C18H12ClN3O3 (P-1): theory against experiment

Volume. Calculations give 10.4 Å³/atom with vdW-DF2, 10.02 Å³/atom with r²SCAN+D3(BJ)-ATM, 9.823 Å³/atom with SevenNet-0+D3(BJ) (machine-learned potential), 9.896 Å³/atom with rVV10 and 10.25 Å³/atom with HSE06+D3. Experiment gives 10.51 Å³/atom (293 K, diffraction).